Computed values

Formula & Space group & System & Theory & Volume [Å³/atom] & expt. \\
\hline
rutile tin dioxide & - & -3% isotropic strain within the (001) plane & DFT-LDA & 11.3 & unstrained SnO2 (P42/mnm): volume = 11.92 Å³/atom (diffraction) \\
ordered Na₀.₅Li₀.₅CoO₂ & R3̄m, no. 166 & (1,1) superlattice & DFT (PBE) & 9.0 & - \\
marcasite-type ruthenium diarsenide & Pnnm, no. 58 & - & r2SCAN meta-GGA & 16.9 & volume = 16.61 Å³/atom (diffraction) \\
zincblende gallium nitride & F4̄3m, no. 216 & - & r2SCAN+D4 & 11.3 & GaN (P63mc): volume = 11.52 Å³/atom (diffraction) \\
ordered Zn₀.₅Hg₀.₅Se₀.₅Te₀.₅ & R3m, no. 160 & - & DFT (PBE) & 30.1 & - \\
2H delafossite copper indium oxide & - & - & r2SCAN meta-GGA & 13.8 & CuInO2 (R-3m): volume = 13.60 Å³/atom (diffraction) \\
YCd & Pm3̄m, no. 221 & - & DFT-LDA & 24.1 & volume = 25.72 Å³/atom (diffraction) \\
gallium-I & - & - & r2SCAN meta-GGA & 19.2 & volume = 19.47 Å³/atom (diffraction) \\
BeTe & F-43m & - & DFT (PBEsol) & 22.1 & - \\
TaWSi & P3m1 & - & DFT (PBEsol) & 16.3 & - \\
MgZnO2 & I-42d & - & r2SCAN meta-GGA & 11.8 & - \\
2H graphite (carbon) & - & +1% isotropic strain within the (0001) plane & DFT-LDA & 8.9 & unstrained C (P63/mmc): volume = 8.82 Å³/atom (diffraction) \\